Relaxed structures from a DFT study of Br on C's site in C (Fd-3m)

They can include metastable forms and reference structures, such as a clean host or a free molecule. Learned potentials proposed many of the starting structures, and made any amorphous part.

A periodic cell (BrC279, charge +2, atomic moments summing to 0.7 μB), relaxed in r2SCAN:
280
Lattice="0 -7.1195 10.6792 -7.1195 -10.6792 0 10.6792 0 -7.1195" pbc="T T T"
C 9.304 -1.384 -6.71
Br 3.923 -10.304 -6.608
C 4.889 -7.54 -5.776
C 6.675 -5.779 -5.783
C 8.454 -4.007 -5.787
C 8.452 -0.431 -5.799
C 2.922 -9.075 -5.566
C 5.787 -6.663 -4.888
C 7.566 -4.893 -4.894
C 5.786 -3.112 -4.895
C 9.347 -3.115 -4.897
C 7.569 -1.331 -4.898
C 2.184 -10.196 -4.846
C 3.995 -8.378 -4.829
C 3.125 -11.11 -3.995
C 1.298 -9.326 -3.964
C 4.893 -9.339 -3.985
C 6.674 -7.561 -4.003
C 3.107 -7.51 -3.951
C 4.894 -5.772 -3.998
C 6.678 -4 -4.006
C 4.896 -2.223 -4.006
C 8.46 -2.22 -4.01
C 6.675 -0.442 -4.005
C 2.227 -12.011 -3.115
C 0.43 -10.23 -3.097
C 4.007 -10.229 -3.101
C 2.216 -8.437 -3.088
C 5.786 -8.448 -3.108
C 0.441 -6.67 -3.109
C 7.565 -6.672 -3.116
C 4.003 -6.646 -3.088
C 2.226 -4.89 -3.109
C 5.788 -4.888 -3.114
C 4.008 -3.114 -3.115
C 7.568 -3.111 -3.118
C 5.788 -1.336 -3.117
C 3.117 -12.904 -2.223
C -2.219 -11.125 -2.226
C 1.334 -11.12 -2.221
C 4.897 -11.125 -2.217
C -0.453 -9.342 -2.214
C 3.111 -9.337 -2.214
C 1.328 -7.556 -2.209
C 4.891 -7.557 -2.218
C -0.448 -5.786 -2.223
C 3.115 -5.77 -2.208
C 6.674 -5.782 -2.227
C 1.335 -4.01 -2.228
C 4.898 -4.001 -2.223
C 8.456 -4.003 -2.229
C 3.118 -2.227 -2.227
C 6.679 -2.223 -2.227
C 2.224 -13.793 -1.337
C 0.448 -12.014 -1.334
C 4.004 -12.013 -1.333
C -1.335 -10.235 -1.33
C 2.223 -10.232 -1.33
C 5.783 -10.234 -1.331
C -3.108 -8.453 -1.335
C 0.441 -8.452 -1.326
C 4.002 -8.45 -1.329
C 7.56 -8.455 -1.341
C -1.335 -6.675 -1.332
C 2.223 -6.669 -1.325
C 5.781 -6.673 -1.337
C 0.446 -4.9 -1.335
C 4.008 -4.889 -1.327
C 7.565 -4.893 -1.34
C 2.231 -3.123 -1.338
C 5.791 -3.115 -1.337
C 4.014 -1.341 -1.339
C 6.663 -7.566 -0.456
C 8.45 -5.786 -0.454
C -0.447 -4.015 -0.45
C 3.114 -14.684 -0.45
C 1.336 -12.904 -0.445
C 4.894 -12.902 -0.448
C -3.984 -11.13 -0.442
C -0.442 -11.124 -0.443
C 3.113 -11.123 -0.443
C -2.221 -9.344 -0.442
C 1.334 -9.342 -0.44
C 4.89 -9.344 -0.444
C -0.446 -7.563 -0.44
C 3.113 -7.562 -0.44
C -3.988 -7.546 -0.447
C -2.223 -5.783 -0.445
C 1.334 -5.785 -0.44
C 4.895 -5.785 -0.442
C 3.121 -4.009 -0.44
C 6.678 -4.006 -0.446
C 1.338 -2.248 -0.45
C 4.905 -2.229 -0.444
C 0.447 -13.795 0.444
C 4.001 -13.787 0.437
C -1.328 -12.017 0.446
C 2.223 -12.012 0.445
C 5.781 -12.014 0.445
C -3.103 -10.237 0.448
C 0.446 -10.234 0.447
C 4.002 -10.234 0.445
C -1.333 -8.454 0.449
C 2.224 -8.454 0.448
C 5.777 -8.457 0.441
C -3.108 -6.666 0.449
C 0.445 -6.675 0.449
C 4.005 -6.675 0.447
C 7.546 -6.678 0.423
C -1.334 -4.897 0.445
C 2.228 -4.899 0.448
C 5.79 -4.9 0.444
C 9.34 -4.894 0.436
C 0.45 -3.13 0.441
C 4.028 -3.134 0.447
C 2.286 -1.389 0.449
C -4.871 -8.427 0.454
C 1.335 -14.685 1.334
C -3.963 -12.946 1.343
C -0.441 -12.906 1.336
C 3.112 -12.9 1.333
C -2.214 -11.129 1.339
C 1.335 -11.122 1.335
C 4.89 -11.125 1.334
C 6.662 -9.351 1.327
C -3.987 -9.348 1.34
C -0.443 -9.344 1.337
C 3.113 -9.344 1.336
C -2.222 -7.563 1.337
C 1.335 -7.565 1.337
C 4.892 -7.566 1.334
C 8.414 -7.577 1.29
C -0.445 -5.786 1.336
C 3.117 -5.788 1.338
C 6.674 -5.789 1.331
C 10.231 -5.792 1.313
C 1.34 -4.015 1.338
C 4.907 -4.017 1.337
C -0.434 -2.237 1.322
C -5.568 -11.299 1.501
C 3.996 -15.547 2.197
C -1.329 -13.8 2.225
C 2.22 -13.787 2.223
C -3.093 -12.025 2.234
C 0.446 -12.012 2.224
C 4.001 -12.012 2.224
C -1.33 -10.234 2.227
C 2.224 -10.233 2.225
C 5.777 -10.238 2.222
C -3.109 -8.45 2.23
C 0.446 -8.454 2.226
C 4.003 -8.456 2.224
C 7.544 -8.465 2.211
C -1.333 -6.675 2.227
C 2.226 -6.677 2.226
C 5.783 -6.678 2.222
C 9.299 -6.692 2.16
C 0.446 -4.9 2.226
C 4.01 -4.903 2.227
C 7.564 -4.895 2.222
C 2.237 -3.137 2.233
C -6.65 -12.058 2.268
C -4.838 -10.24 2.273
C 1.326 -16.468 3.118
C -0.446 -14.684 3.116
C 3.109 -14.663 3.122
C -5.77 -12.939 3.148
C -2.215 -12.911 3.12
C 1.33 -12.897 3.116
C 4.891 -12.898 3.115
C -0.444 -11.124 3.115
C 3.114 -11.121 3.114
C 6.664 -11.132 3.112
C 8.419 -9.383 3.097
C -2.219 -9.345 3.118
C 1.335 -9.344 3.114
C 4.892 -9.345 3.113
C -0.443 -7.565 3.114
C 3.115 -7.566 3.115
C 6.668 -7.568 3.11
C -2.224 -5.784 3.114
C 1.336 -5.788 3.116
C 4.896 -5.789 3.115
C -0.442 -4.008 3.115
C 3.122 -4.017 3.121
C -3.967 -11.134 3.153
C -1.337 -15.575 4.005
C 2.175 -15.507 4.022
C -3.112 -13.799 4.008
C 0.424 -13.774 4.005
C 4.001 -13.778 4.009
C -4.885 -12.023 4.024
C -1.335 -12.012 4.007
C 2.222 -12.008 4.004
C 5.781 -12.014 4.005
C 7.549 -10.25 4.001
C -3.099 -10.234 4.021
C 0.446 -10.234 4.003
C 4.004 -10.233 4.004
C -1.333 -8.454 4.004
C 2.225 -8.456 4.003
C 5.782 -8.456 4.003
C 0.446 -6.677 4.003
C 4.005 -6.678 4.004
C 7.556 -6.673 4.001
C -1.335 -4.895 4.003
C 2.227 -4.903 4.008
C 0.447 -3.13 4.019
C -0.451 -16.46 4.896
C -2.226 -14.686 4.896
C 1.291 -14.637 4.906
C -4 -12.911 4.904
C -0.456 -12.897 4.895
C 3.109 -12.89 4.901
C -2.22 -11.126 4.901
C 1.333 -11.122 4.893
C 4.894 -11.12 4.895
C -4.005 -9.344 4.898
C -0.445 -9.347 4.89
C 3.115 -9.344 4.892
C 6.674 -9.344 4.891
C -2.227 -7.566 4.89
C 1.336 -7.567 4.891
C 4.895 -7.566 4.893
C -0.445 -5.786 4.891
C 3.116 -5.789 4.895
C 1.337 -4.015 4.901
C -3.114 -15.577 5.784
C 0.423 -15.56 5.795
C -4.894 -13.799 5.788
C -1.342 -13.793 5.787
C 2.214 -13.766 5.8
C -3.114 -12.017 5.789
C 0.44 -12.015 5.78
C 4.005 -12.006 5.788
C -1.334 -10.239 5.781
C 2.227 -10.234 5.78
C 0.445 -8.459 5.777
C 4.007 -8.456 5.781
C -1.337 -6.676 5.777
C 2.227 -6.679 5.781
C 5.785 -6.675 5.783
C 0.445 -4.899 5.784
C -2.222 -16.464 6.672
C -4.003 -14.686 6.673
C -0.456 -14.677 6.682
C -2.229 -12.908 6.676
C 1.328 -12.892 6.682
C -4.008 -11.127 6.674
C -0.447 -11.136 6.663
C 3.114 -11.119 6.677
C -2.232 -9.352 6.661
C 1.335 -9.351 6.665
C -0.449 -7.571 6.66
C 3.118 -7.568 6.669
C 1.336 -5.788 6.668
C 0.445 -10.26 7.539
C -1.345 -8.469 7.537
C 0.444 -6.681 7.549
C -3.106 -17.358 7.556
C -4.893 -15.575 7.556
C -1.339 -15.573 7.569
C -3.118 -13.797 7.566
C -1.338 -12.022 7.561
C -3.12 -10.24 7.559
C 2.23 -8.462 7.554
C -3.986 -16.463 8.435
C -5.783 -14.666 8.435
C -2.232 -11.137 8.447
C -0.452 -9.396 8.403
C 1.332 -7.575 8.43
C -2.225 -14.683 8.456
C -4.007 -12.904 8.453
C -4.869 -17.364 9.316
C -4.896 -13.786 9.343
C -3.12 -12.019 9.343
C -1.343 -10.26 9.329
C 0.439 -8.521 9.269
C -0.62 -7.775 9.98
C -5.669 -16.347 10.116

A periodic cell (BrC127, charge +3), relaxed in HSE06:
128
Lattice="7.1195 -7.1195 0 7.1195 0 7.1195 0 -7.1195 7.1195" pbc="T T T"
C 4.873 -3.981 1.342
C 3.141 -2.249 1.343
C 6.509 -5.625 1.495
C 1.501 -0.616 1.508
C 3.993 -4.892 2.226
C 2.228 -3.127 2.227
C 7.559 -8.497 2.268
C 5.741 -6.678 2.265
C 6.676 -7.563 3.134
C 4.872 -5.775 3.137
C 8.451 -5.788 3.132
C 3.117 -4.005 3.113
C 6.669 -3.981 3.137
C 1.347 -2.249 3.139
C 4.898 -2.224 3.114
C 3.141 -0.454 3.139
C 7.557 -10.234 4.003
C 5.778 -8.458 4.01
C 9.348 -8.457 4.017
C 4.004 -6.678 4.003
C 7.562 -6.675 4.018
C 2.228 -4.891 3.99
C 5.782 -4.892 4.015
C 4.005 -3.114 4.004
C 6.675 -9.342 4.897
C 4.897 -7.563 4.897
C 8.456 -7.565 4.901
C 3.141 -5.774 4.868
C 6.674 -5.784 4.901
C 10.231 -5.785 4.896
C 1.347 -3.979 4.868
C 4.898 -4.004 4.894
C 8.453 -4.006 4.896
C 3.117 -2.224 4.895
C 6.669 -2.247 4.871
C 4.873 -0.453 4.871
C 7.559 -11.97 5.739
C 2.266 -6.673 5.739
C 5.778 -10.229 5.78
C 9.348 -10.221 5.781
C 4.007 -8.457 5.781
C 7.562 -8.452 5.786
C 11.112 -8.456 5.782
C 5.785 -6.675 5.786
C 9.34 -6.673 5.786
C 4.017 -4.891 5.78
C 7.564 -4.896 5.786
C 5.782 -3.125 5.781
C 1.502 -5.612 6.5
C 6.508 -0.603 6.513
C 6.676 -11.105 6.674
C 4.897 -9.341 6.675
C 8.456 -9.337 6.672
C 3.132 -7.561 6.677
C 6.676 -7.563 6.675
C 10.228 -7.565 6.673
C 4.902 -5.783 6.673
C 8.453 -5.785 6.675
C 11.995 -5.785 6.675
C 3.142 -3.979 6.664
C 6.674 -4.011 6.673
C 10.232 -4.006 6.675
C 4.873 -2.247 6.665
C 8.451 -2.241 6.677
Br 7.575 -13.793 7.563
C 5.741 -11.973 7.56
C 9.386 -11.969 7.561
C 4.004 -10.234 7.56
C 7.563 -10.221 7.562
C 11.124 -10.233 7.567
C 2.267 -8.498 7.566
C 5.785 -8.452 7.562
C 9.341 -8.451 7.564
C 12.86 -8.495 7.567
C 4.017 -6.674 7.563
C 7.563 -6.674 7.564
C 11.11 -6.674 7.564
C 5.786 -4.896 7.565
C 9.34 -4.896 7.563
C 7.563 -3.127 7.564
C 8.451 -11.107 8.45
C 3.132 -5.787 8.45
C 6.675 -9.337 8.453
C 10.231 -9.342 8.452
C 4.903 -7.565 8.454
C 8.453 -7.563 8.452
C 11.995 -7.563 8.453
C 6.676 -5.785 8.452
C 10.228 -5.783 8.454
C 4.897 -4.007 8.452
C 8.456 -4.011 8.455
C 6.676 -2.243 8.453
C 11.126 -12.011 9.346
C 5.782 -10.223 9.346
C 9.344 -10.229 9.346
C 12.898 -10.239 9.347
C 4.017 -8.457 9.347
C 7.564 -8.452 9.341
C 11.116 -8.458 9.347
C 5.785 -6.673 9.341
C 9.34 -6.675 9.341
C 7.562 -4.896 9.341
C 9.386 -13.794 9.388
C 7.561 -11.973 9.385
C 10.233 -11.124 10.233
C 8.453 -9.342 10.231
C 12.012 -9.345 10.234
C 6.674 -7.564 10.226
C 10.231 -7.563 10.231
C 4.896 -5.785 10.23
C 8.456 -5.783 10.226
C 6.675 -4.006 10.231
C 11.123 -13.789 11.124
C 9.345 -12.011 11.128
C 12.898 -12.01 11.117
C 7.565 -10.234 11.123
C 11.12 -10.234 11.123
C 5.782 -8.456 11.112
C 9.345 -8.457 11.118
C 7.563 -6.673 11.11
C 12.012 -11.123 12.012
C 10.233 -9.344 12.013
C 8.451 -7.561 11.995
C 6.676 -5.784 11.994
C 12.86 -13.789 12.862
C 11.116 -12.01 12.899
C 9.345 -10.238 12.901
C 7.561 -8.495 12.861

A periodic cell (BrC127, charge +2, net moment 1 μB), relaxed in HSE06 with forces of up to 0.14 eV/Å left:
128
Lattice="7.1195 -7.1195 0 7.1195 0 7.1195 0 -7.1195 7.1195" pbc="T T T"
C 4.862 -3.968 1.344
C 3.135 -2.246 1.342
C 1.517 -0.603 1.493
C 6.497 -5.519 1.559
C 3.987 -4.885 2.233
C 2.223 -3.124 2.231
C 7.573 -8.492 2.267
C 5.747 -6.638 2.272
C 6.681 -7.548 3.128
C 4.864 -5.768 3.149
C 8.452 -5.775 3.137
C 3.109 -4.003 3.12
C 1.341 -2.248 3.143
C 4.89 -2.219 3.116
C 3.134 -0.447 3.141
C 6.67 -3.962 3.156
C 7.556 -10.234 4.011
C 9.342 -8.455 4.02
C 5.782 -8.447 4.006
C 3.995 -6.671 4.013
C 7.564 -6.666 4.019
C 2.219 -4.891 4.001
C 5.776 -4.883 4.025
C 3.998 -3.112 4.008
C 6.674 -9.336 4.898
C 4.895 -7.558 4.898
C 8.454 -7.56 4.904
C 3.121 -5.779 4.886
C 6.672 -5.778 4.905
C 10.235 -5.782 4.9
C 1.334 -3.987 4.883
C 4.887 -4.004 4.901
C 8.454 -4.003 4.898
C 6.67 -2.258 4.86
C 3.109 -2.224 4.899
C 4.865 -0.45 4.866
C 7.549 -11.982 5.759
C 5.779 -10.223 5.784
C 9.338 -10.225 5.787
C 4.006 -8.451 5.783
C 11.108 -8.456 5.782
C 7.561 -8.447 5.789
C 2.241 -6.678 5.76
C 5.782 -6.67 5.789
C 9.342 -6.669 5.789
C 4.002 -4.893 5.788
C 7.563 -4.894 5.789
C 5.777 -3.128 5.78
C 6.515 -0.653 6.431
C 1.439 -5.663 6.557
C 6.67 -11.1 6.683
C 4.894 -9.336 6.677
C 8.453 -9.334 6.677
C 3.126 -7.562 6.679
C 6.674 -7.558 6.677
C 10.23 -7.56 6.675
C 4.896 -5.781 6.677
C 8.454 -5.782 6.678
C 12.012 -5.785 6.682
C 3.121 -3.99 6.675
C 6.672 -4.009 6.674
C 10.235 -4.005 6.677
C 4.865 -2.253 6.665
C 8.454 -2.243 6.67
C 12.866 -8.497 7.536
Br 7.472 -13.852 7.622
C 5.742 -11.951 7.583
C 9.359 -11.984 7.573
C 3.999 -10.227 7.566
C 7.561 -10.216 7.569
C 11.114 -10.237 7.567
C 2.268 -8.495 7.568
C 5.782 -8.447 7.565
C 9.342 -8.447 7.566
C 4.009 -6.671 7.566
C 7.562 -6.67 7.566
C 11.118 -6.668 7.564
C 5.782 -4.894 7.566
C 9.342 -4.894 7.565
C 7.564 -3.124 7.562
C 12.016 -7.546 8.442
C 6.681 -2.234 8.444
C 8.449 -11.097 8.463
C 6.671 -9.331 8.458
C 10.236 -9.335 8.454
C 4.897 -7.561 8.457
C 8.454 -7.558 8.454
C 3.125 -5.784 8.456
C 6.674 -5.782 8.454
C 10.23 -5.779 8.456
C 4.894 -4.003 8.453
C 8.454 -4.008 8.455
C 11.124 -12.007 9.347
C 9.348 -10.22 9.348
C 12.901 -10.231 9.344
C 4.01 -8.453 9.349
C 7.563 -8.447 9.343
C 11.129 -8.446 9.342
C 5.782 -6.67 9.342
C 9.342 -6.67 9.343
C 7.561 -4.893 9.343
C 9.384 -13.792 9.387
C 7.557 -11.936 9.41
C 5.777 -10.213 9.354
C 10.236 -11.117 10.236
C 8.454 -9.337 10.233
C 12.018 -9.336 10.232
C 6.671 -7.562 10.227
C 10.236 -7.558 10.23
C 4.894 -5.782 10.232
C 8.453 -5.781 10.229
C 6.674 -4.003 10.232
C 11.119 -13.789 11.123
C 9.348 -12.006 11.133
C 12.898 -12.008 11.119
C 7.564 -10.229 11.127
C 11.125 -10.228 11.123
C 5.777 -8.457 11.11
C 9.348 -8.453 11.116
C 7.561 -6.673 11.111
C 12.015 -11.118 12.014
C 10.236 -9.34 12.013
C 8.45 -7.567 11.992
C 6.671 -5.786 11.996
C 7.56 -8.515 12.833
C 12.865 -13.805 12.85
C 11.126 -12.01 12.905
C 9.349 -10.239 12.901

A periodic cell (BrC127, charge +1), relaxed in HSE06:
128
Lattice="7.1195 -7.1195 0 7.1195 0 7.1195 0 -7.1195 7.1195" pbc="T T T"
Br 7.387 -6.825 0.604
C 4.859 -3.966 1.339
C 3.142 -2.252 1.338
C 6.506 -5.492 1.529
C 1.581 -0.611 1.502
C 3.986 -4.882 2.234
C 2.228 -3.126 2.233
C 7.604 -8.493 2.269
C 5.743 -6.615 2.271
C 6.69 -7.541 3.118
C 8.456 -5.773 3.13
C 3.108 -4.005 3.123
C 1.347 -2.253 3.149
C 4.892 -2.219 3.116
C 3.142 -0.443 3.147
C 4.86 -5.763 3.152
C 6.672 -3.962 3.154
C 7.561 -10.24 4.016
C 9.347 -8.457 4.022
C 5.788 -8.442 3.999
C 3.99 -6.668 4.017
C 7.567 -6.663 4.015
C 2.215 -4.895 4.009
C 5.774 -4.881 4.024
C 3.998 -3.114 4.01
C 6.676 -9.334 4.894
C 4.897 -7.556 4.895
C 8.456 -7.559 4.902
C 3.11 -5.785 4.898
C 6.673 -5.776 4.902
C 10.235 -5.779 4.897
C 1.327 -4 4.896
C 4.885 -4.006 4.902
C 8.455 -4.001 4.896
C 6.673 -2.258 4.859
C 3.108 -2.227 4.901
C 4.86 -0.444 4.863
C 7.546 -12.002 5.779
C 5.781 -10.22 5.781
C 9.334 -10.232 5.792
C 11.106 -8.457 5.779
C 4.008 -8.449 5.781
C 7.562 -8.446 5.787
C 2.223 -6.682 5.78
C 5.784 -6.669 5.787
C 9.342 -6.668 5.787
C 3.996 -4.896 5.792
C 7.564 -4.891 5.786
C 5.774 -3.128 5.777
C 6.513 -0.632 6.394
C 1.395 -5.709 6.605
C 6.667 -11.099 6.681
C 4.895 -9.336 6.675
C 8.452 -9.335 6.677
C 3.128 -7.565 6.68
C 6.674 -7.558 6.676
C 10.23 -7.559 6.673
C 4.896 -5.781 6.677
C 8.454 -5.78 6.675
C 12.01 -5.78 6.677
C 3.11 -4.002 6.682
C 6.673 -4.006 6.672
C 10.236 -4.001 6.675
C 4.861 -2.257 6.661
C 8.457 -2.236 6.669
C 12.862 -8.496 7.513
C 9.343 -12.003 7.578
C 5.738 -11.937 7.582
C 4 -10.228 7.566
C 7.56 -10.217 7.568
C 11.11 -10.241 7.564
C 2.285 -8.496 7.574
C 5.783 -8.446 7.565
C 9.342 -8.446 7.565
C 4.01 -6.671 7.567
C 7.563 -6.669 7.564
C 11.117 -6.664 7.56
C 5.784 -4.892 7.564
C 9.343 -4.891 7.564
C 7.567 -3.12 7.558
C 12.019 -7.54 8.436
C 6.69 -2.224 8.437
C 8.449 -11.098 8.463
C 6.671 -9.332 8.458
C 10.237 -9.334 8.452
C 4.898 -7.561 8.457
C 8.454 -7.558 8.454
C 3.128 -5.784 8.46
C 6.674 -5.78 8.454
C 10.23 -5.777 8.455
C 4.897 -3.999 8.452
C 8.456 -4.006 8.455
C 11.128 -12.005 9.345
C 9.348 -10.219 9.346
C 12.907 -10.224 9.338
C 7.563 -8.446 9.342
C 11.132 -8.441 9.337
C 5.783 -6.669 9.342
C 9.342 -6.669 9.342
C 7.562 -4.891 9.342
C 9.403 -13.799 9.39
C 7.553 -11.929 9.401
C 5.775 -10.213 9.353
C 4.014 -8.455 9.351
C 10.237 -11.115 10.233
C 8.455 -9.336 10.232
C 12.022 -9.331 10.226
C 6.671 -7.562 10.228
C 10.237 -7.556 10.23
C 4.895 -5.779 10.232
C 8.452 -5.781 10.231
C 6.676 -3.999 10.23
C 11.12 -13.79 11.124
C 9.348 -12.005 11.129
C 12.9 -12.005 11.117
C 7.561 -10.229 11.126
C 11.128 -10.224 11.12
C 5.775 -8.457 11.109
C 9.348 -8.45 11.115
C 7.56 -6.672 11.113
C 12.016 -11.115 12.011
C 10.238 -9.338 12.01
C 8.449 -7.568 11.994
C 6.668 -5.785 11.996
C 12.86 -13.805 12.836
C 7.555 -8.505 12.826
C 11.125 -12.007 12.902
C 9.348 -10.234 12.9

A periodic cell (BrC127, net moment 1 μB), relaxed in HSE06 with forces of up to 0.21 eV/Å left:
128
Lattice="7.1195 -7.1195 0 7.1195 0 7.1195 0 -7.1195 7.1195" pbc="T T T"
C 3.107 -2.221 1.331
C 4.865 -3.962 1.353
C 1.402 -0.526 1.421
C 6.532 -5.495 1.646
C 7.557 -8.473 2.249
C 3.99 -4.88 2.239
C 2.213 -3.111 2.225
C 5.747 -6.609 2.306
C 6.673 -7.543 3.135
C 8.454 -5.762 3.143
C 3.103 -3.996 3.116
C 1.323 -2.231 3.127
C 4.883 -2.215 3.11
C 3.107 -0.436 3.117
C 4.86 -5.767 3.163
C 6.68 -3.948 3.17
C 7.558 -10.227 4.004
C 5.784 -8.447 4.014
C 9.333 -8.449 4.007
C 3.996 -6.666 4.015
C 7.564 -6.662 4.021
C 2.219 -4.889 4
C 5.776 -4.876 4.03
C 3.994 -3.11 4.006
C 6.68 -2.275 4.844
C 6.676 -9.338 4.903
C 4.893 -7.558 4.901
C 8.454 -7.557 4.904
C 3.124 -5.786 4.879
C 6.672 -5.776 4.907
C 10.246 -5.785 4.906
C 1.326 -3.981 4.877
C 4.886 -4.006 4.901
C 8.461 -4.005 4.901
C 3.103 -2.22 4.892
C 4.865 -0.458 4.858
C 7.58 -11.989 5.766
C 5.789 -10.233 5.796
C 9.338 -10.223 5.785
C 4.004 -8.451 5.788
C 11.109 -8.463 5.776
C 7.564 -8.447 5.792
C 2.244 -6.662 5.759
C 5.782 -6.67 5.792
C 9.349 -6.672 5.792
C 4 -4.891 5.787
C 7.566 -4.894 5.79
C 5.775 -3.135 5.771
C 6.529 -0.753 6.391
C 1.516 -5.616 6.514
C 6.686 -11.115 6.7
C 4.895 -9.339 6.681
C 8.457 -9.334 6.68
C 3.113 -7.555 6.674
C 6.674 -7.558 6.68
C 10.24 -7.563 6.676
C 4.892 -5.781 6.677
C 8.459 -5.783 6.679
C 12.049 -5.807 6.703
C 3.125 -3.983 6.682
C 6.672 -4.011 6.672
C 10.247 -4.01 6.681
C 4.859 -2.268 6.663
C 8.454 -2.248 6.658
C 12.865 -8.531 7.505
Br 7.259 -13.816 7.589
C 9.364 -11.982 7.558
C 5.764 -11.949 7.631
C 3.991 -10.219 7.572
C 7.568 -10.219 7.577
C 11.116 -10.239 7.562
C 2.223 -8.461 7.555
C 5.782 -8.447 7.569
C 9.349 -8.447 7.567
C 3.999 -6.669 7.565
C 7.566 -6.672 7.568
C 11.134 -6.675 7.57
C 5.782 -4.896 7.566
C 9.349 -4.896 7.568
C 7.564 -3.126 7.558
C 12.037 -7.546 8.442
C 6.672 -2.24 8.439
C 8.458 -11.098 8.471
C 6.673 -9.332 8.461
C 10.245 -9.335 8.455
C 4.89 -7.558 8.454
C 8.459 -7.56 8.456
C 3.113 -5.778 8.451
C 6.674 -5.784 8.454
C 10.241 -5.781 8.459
C 4.893 -4.005 8.454
C 8.454 -4.008 8.453
C 11.124 -12.011 9.347
C 9.355 -10.219 9.349
C 12.903 -10.237 9.344
C 3.993 -8.445 9.341
C 7.566 -8.448 9.344
C 11.14 -8.443 9.339
C 5.782 -6.673 9.343
C 9.349 -6.672 9.344
C 7.564 -4.896 9.343
C 9.342 -13.779 9.356
C 7.567 -11.912 9.445
C 5.776 -10.208 9.362
C 10.242 -11.119 10.24
C 8.461 -9.338 10.234
C 12.023 -9.338 10.234
C 6.673 -7.566 10.228
C 10.245 -7.559 10.232
C 4.895 -5.785 10.235
C 8.457 -5.785 10.23
C 6.676 -4.007 10.235
C 11.111 -13.796 11.115
C 9.356 -12.009 11.141
C 12.909 -12.02 11.129
C 7.567 -10.231 11.127
C 11.135 -10.233 11.129
C 5.776 -8.466 11.103
C 9.355 -8.453 11.116
C 7.568 -6.681 11.115
C 12.027 -11.128 12.024
C 10.242 -9.345 12.014
C 8.457 -7.575 11.995
C 6.686 -5.804 12.012
C 12.884 -13.855 12.846
C 7.566 -8.55 12.808
C 11.149 -12.024 12.92
C 9.357 -10.245 12.905

A periodic cell (BrC127, charge -1, net moment 2 μB), relaxed in HSE06:
128
Lattice="7.1195 -7.1195 0 7.1195 0 7.1195 0 -7.1195 7.1195" pbc="T T T"
C 4.863 -3.96 1.347
C 3.126 -2.239 1.325
C 1.528 -0.626 1.513
C 6.507 -5.486 1.629
C 7.582 -8.477 2.247
C 3.991 -4.882 2.236
C 2.22 -3.12 2.224
C 5.75 -6.607 2.297
C 6.682 -7.543 3.12
C 8.457 -5.772 3.13
C 3.106 -4.003 3.115
C 1.324 -2.244 3.133
C 4.89 -2.219 3.109
C 3.126 -0.436 3.128
C 4.863 -5.77 3.158
C 6.684 -3.955 3.163
C 7.563 -10.234 4.004
C 9.339 -8.455 4.009
C 5.79 -8.446 4.004
C 3.999 -6.668 4.011
C 7.567 -6.666 4.013
C 2.219 -4.894 3.998
C 5.778 -4.879 4.027
C 3.998 -3.115 4.003
C 6.684 -2.273 4.845
C 4.863 -0.458 4.849
C 6.678 -9.342 4.896
C 4.896 -7.561 4.896
C 8.457 -7.56 4.899
C 3.126 -5.793 4.879
C 6.676 -5.779 4.902
C 10.247 -5.786 4.899
C 1.324 -3.985 4.875
C 4.89 -4.01 4.899
C 8.463 -4.007 4.896
C 3.106 -2.226 4.892
C 7.582 -11.99 5.761
C 5.79 -10.233 5.792
C 9.339 -10.228 5.783
C 4.006 -8.452 5.786
C 7.566 -8.451 5.787
C 11.111 -8.466 5.772
C 2.244 -6.664 5.762
C 5.785 -6.673 5.787
C 9.351 -6.674 5.787
C 4.003 -4.896 5.786
C 7.569 -4.896 5.786
C 5.778 -3.138 5.769
C 6.508 -0.741 6.379
C 1.528 -5.603 6.495
C 6.682 -11.116 6.695
C 4.897 -9.342 6.676
C 8.458 -9.338 6.677
C 3.114 -7.562 6.676
C 6.677 -7.562 6.675
C 10.242 -7.565 6.673
C 4.896 -5.786 6.675
C 8.462 -5.785 6.675
C 12.045 -5.803 6.693
C 3.126 -3.989 6.682
C 6.676 -4.013 6.669
C 10.247 -4.01 6.676
C 4.863 -2.269 6.66
C 8.458 -2.241 6.662
C 12.869 -8.528 7.497
Br 7.239 -13.793 7.564
C 9.365 -11.991 7.553
C 5.749 -11.94 7.63
C 3.999 -10.226 7.57
C 7.567 -10.224 7.572
C 11.119 -10.241 7.557
C 2.245 -8.476 7.574
C 5.785 -8.45 7.565
C 9.351 -8.451 7.563
C 4.003 -6.674 7.563
C 7.568 -6.674 7.564
C 11.137 -6.674 7.564
C 5.785 -4.898 7.562
C 9.351 -4.897 7.564
C 7.568 -3.124 7.555
C 12.045 -7.545 8.434
C 8.457 -4.01 8.45
C 6.681 -2.232 8.432
C 8.457 -11.107 8.465
C 6.676 -9.335 8.459
C 10.247 -9.338 8.451
C 4.896 -7.563 8.452
C 8.462 -7.563 8.453
C 3.114 -5.786 8.451
C 6.677 -5.786 8.452
C 10.242 -5.783 8.454
C 4.896 -4.007 8.451
C 11.125 -12.015 9.341
C 9.355 -10.224 9.343
C 12.909 -10.234 9.336
C 4.003 -8.452 9.341
C 7.569 -8.452 9.341
C 11.144 -8.445 9.334
C 5.785 -6.676 9.34
C 9.351 -6.674 9.341
C 7.566 -4.897 9.341
C 9.364 -13.804 9.365
C 7.561 -11.928 9.429
C 5.777 -10.21 9.359
C 10.243 -11.122 10.235
C 8.463 -9.342 10.231
C 12.027 -9.339 10.229
C 6.676 -7.569 10.225
C 10.247 -7.562 10.228
C 4.896 -5.787 10.231
C 8.457 -5.788 10.228
C 6.678 -4.006 10.231
C 11.119 -13.799 11.115
C 9.355 -12.014 11.132
C 12.909 -12.021 11.123
C 7.566 -10.234 11.123
C 11.135 -10.234 11.123
C 5.778 -8.469 11.1
C 9.355 -8.454 11.114
C 7.567 -6.683 11.114
C 12.027 -11.128 12.018
C 10.243 -9.346 12.012
C 8.457 -7.576 11.998
C 6.682 -5.805 12.007
C 12.869 -13.86 12.83
C 7.561 -8.54 12.818
C 11.144 -12.023 12.912
C 9.355 -10.243 12.903
